Computed values

formula	space group	system	method	remark	result	measured
tetragonal AgZn2AlO4	I-42m, tetragonal	substitutional N impurity at the O site, 1 in 20	DD-RSH-CAM	-	calculated largest energy gap near the Fermi level 3.397 eV; calculated occupied-unoccupied gap 3.397 eV; total spin magnetic moment of the cell 1 μB; largest local spin magnetic moment μ_spin 0.535 μB	-
Pb7S5Se2	C2/m	Sn substituting for Pb (site 4 of 4), 1 in 21	hybrid DFT (HSE06)	-	calculated largest energy gap near the Fermi level 0.800 eV; calculated occupied-unoccupied gap 0.800 eV	-
triclinic ordered Cd0.375Zn0.625Te	P1, triclinic	substitutional Cl impurity at the Te site (site 7 of 8), 1 in 16	hybrid DFT (HSE06)	-	calculated largest energy gap near the Fermi level 1.484 eV; calculated occupied-unoccupied gap 0.000 eV	-
CaCO3-IIIb	P-1, triclinic	-	DD-r2SCANH	-	calculated largest energy gap near the Fermi level 9.538 eV; calculated occupied-unoccupied gap 9.538 eV	-
orthorhombic antiperovskite Sr3SiO	-	substitutional S impurity at the O site, 1 in 8	SG4	-	calculated largest energy gap near the Fermi level 0.520 eV; calculated occupied-unoccupied gap 0.520 eV	undoped Sr3SiO (Pnma): band gap = 0.84 eV (powder, diffuse reflectance)
tetragonal ordered CdS0.5Se0.5	P-4m2, tetragonal	neutral Se-site vacancy, 32-atom cell	hybrid DFT (HSE06)	-	calculated largest energy gap near the Fermi level 1.764 eV; calculated occupied-unoccupied gap 1.764 eV	-
monoclinic In5AlAs3Sb3	Pm, monoclinic	substitutional Cd impurity at the In site (site 4 of 5), 1 in 10	hybrid DFT (HSE06)	-	calculated largest energy gap near the Fermi level 0.271 eV; calculated occupied-unoccupied gap 0.000 eV	-
triclinic RbMnI3	P-1, triclinic	substitutional Te impurity at the I site (4-fold site), 1 in 18	evGW0@r2SCAN	doubtful	calculated largest energy gap near the Fermi level 2.761 eV	-
α-PbO	-	substitutional As impurity at the Pb site, 1 in 16	vdW-DF-cx	-	calculated largest energy gap near the Fermi level 1.068 eV; calculated occupied-unoccupied gap 0.000 eV	undoped PbO (α-PbO litharge, tetragonal, P4/nmm): band gap = 1.92 eV
Ta2WMo2S10	-	neutral S-site vacancy (next to 3 Mo) in a sheet, 30-atom cell	DFT (PBEsol)	-	calculated largest energy gap near the Fermi level 0.480 eV; calculated occupied-unoccupied gap 0.000 eV	-
Ba5In4S7Te4	Imm2	Sr substituting for Ba (site 1 of 3), 10% Sr	DD-RSH-CAM+SOC	-	calculated largest energy gap near the Fermi level 2.317 eV; calculated occupied-unoccupied gap 2.317 eV	undoped Ba5In4S7Te4 (Imm2): band gap = 2.13 eV (optical absorption edge)
rhombohedral NaZnSeH	R-3m, rhombohedral	substitutional Cu impurity at the Zn site, 1 in 8	MS1	-	calculated largest energy gap near the Fermi level 1.970 eV; calculated occupied-unoccupied gap 0.255 eV	-
orthorhombic La2SnO5	Pbam, orthorhombic	substitutional Bi impurity at the Sn site, 1 in 4	DD-PBE0	doubtful: a hybrid seldom loses a moment, so this one has probably kept a false state from its start	calculated largest energy gap near the Fermi level 2.486 eV; calculated occupied-unoccupied gap 0.000 eV; total spin magnetic moment of the cell 0.000 μB; largest local spin magnetic moment μ_spin 0.000 μB	-
orthorhombic CsGaBr4	Pnma, orthorhombic	neutral Br-site vacancy (site 1 of 3), 24-atom cell	hybrid DFT (HSE06)	-	calculated largest energy gap near the Fermi level 1.655 eV; calculated occupied-unoccupied gap 1.586 eV; total spin magnetic moment of the cell 1 μB; largest local spin magnetic moment μ_spin 0.286 μB	-
monoclinic ordered Sn0.25Ge0.75Se2	C2, monoclinic	substitutional Si impurity at the Ge site (site 2 of 2), 16.7% Si	DFT (r2SCAN)	-	calculated largest energy gap near the Fermi level 1.955 eV; calculated occupied-unoccupied gap 1.955 eV	-
SbSeO	-	sheet	DFT (r2SCAN)	-	calculated largest energy gap near the Fermi level 1.526 eV; calculated occupied-unoccupied gap 1.526 eV	-